Simulation summary

ZnSiAs2 (I-42d), on the lattice of ZnSiP2
functional: HSE06
computed band gap: 1.49 eV
experiment: unstrained ZnSiAs2 (I-42d): band gap = 1.7 eV

Cs$_{2}$TeN$_{2}$ (R$\bar{3}$m, rhombohedral)
functional: HSE06
computed band gap: 2.30 eV

MgCdHg$_{3}$O$_{5}$ (P1, triclinic)
functional: HSE06
computed band gap: 1.76 eV

Ta$_{5}$VSn$_{6}$ (C2/m, monoclinic)
functional: r²SCAN
computed band gap: 0.00 eV